{"compound": "HfSiW2O10", "space_group": "Pmm2", "system": "with the lattice vectors of HfGeW2O10", "method": "GGA-PBEsol", "remark": "doubtful", "density of electronic states g(E) within roughly 0.4 eV on either side of the Fermi level [states/eV per atom]": 0.078}
{"compound": "platinum disulfide (PtS2)", "system": "2D form", "method": "GGA-PBEsol", "EA [eV]": 4.59}
{"compound": "As2Sb2Se3Te3", "space_group": "Cm", "method": "SevenNet-0+D3(BJ) (machine-learned potential)", "mean atomic volume [Å³/atom]": 26.7}
{"compound": "Au-Cu-In compound Au2CuIn", "space_group": "P4/mmm", "method": "GGA-PBE", "unit-cell edge length a [angstrom]": 4.220, "lattice parameter c [angstrom]": 3.940, "D_calc [g/cc]": 13.55, "mean distance to the closest neighbouring atom [angstrom]": 2.886, "shortest Cu–neighbor distance in the first coordination shell [angstrom]": 2.886, "longest Cu–neighbour distance in the first coordination sphere [angstrom]": 2.984}
{"compound": "Pt-Cu-Al compound Pt2CuAl6", "space_group": "P-3m1", "system": "at 2 GPa", "method": "GGA-PBEsol", "computed E_gap [eV]": 0.00}
{"compound": "indium aluminum nitride In3AlN4", "space_group": "Pm", "method": "r²SCAN", "mean atomic volume [Å³/atom]": 14.2}
{"compound": "ZnGeBr6", "system": "2D form, with the lattice vectors of CdGeBr6", "method": "HSE06@PBE", "computed lowest direct band-gap energy E_dir [eV]": 2.651}
{"compound": "tungsten trioxide (WO3)", "space_group": "P4/nmm", "method": "WC", "computed E_gap [eV]": 0.32, "experimental value": "WO3 (P21/c): band gap 2.72 eV"}
{"compound": "In3GaP3As", "space_group": "R3m", "system": "+2% (0001) biaxial strain, out-of-plane dimension fixed", "method": "GFN1-xTB (tight binding)", "elastic strain energy [meV atom⁻¹]": 8.937, "mean biaxial stress (tension positive) [GPa]": 2.667}
{"compound": "tantalum titanium nitride TaTiN2", "space_group": "P4/mmm", "method": "GGA-PBEsol", "density of electronic states g(E) within roughly 0.2 eV on either side of the Fermi level [states/eV per atom]": 0.407, "average band velocity magnitude at EF [10⁵ m/s]": 9.005}
{"compound": "Sn3PtS8", "space_group": "R-3m", "method": "RPBE", "remark": "doubtful: it includes the strain energy of another functional's geometry", "formation energy per atom [eV atom⁻¹]": -0.32}
{"compound": "mercury zinc selenide HgZnSe2", "space_group": "P3m1", "method": "GGA-PBE", "mean atomic volume [Å³/atom]": 27.1}
{"compound": "tin monoxide (SnO)", "space_group": "Fm-3m", "method": "LDA", "remark": "doubtful: it includes the strain energy of another functional's geometry", "formation energy per atom [eV atom⁻¹]": -1.04, "experimental value": "SnO (P4/nmm): formation enthalpy -285.8 kJ/mol (298 K)"}
{"compound": "GaY2BN4", "space_group": "Pm", "method": "LDA", "mean atomic volume [Å³/atom]": 11.4}
{"compound": "In3GaTeSe3", "space_group": "Pm", "method": "r2SCAN+D3(BJ)", "shortest Ga–neighbor distance in the first coordination shell [angstrom]": 2.483, "longest Ga–neighbour distance in the first coordination sphere [angstrom]": 2.630}
{"compound": "silver gallium telluride (AgGaTe2)", "space_group": "Aem2", "method": "PBE+D3(BJ)", "mean atomic volume [Å³/atom]": 30.8, "experimental value": "AgGaTe2 (I-42d): volume 29.51 Å³/atom (diffraction)"}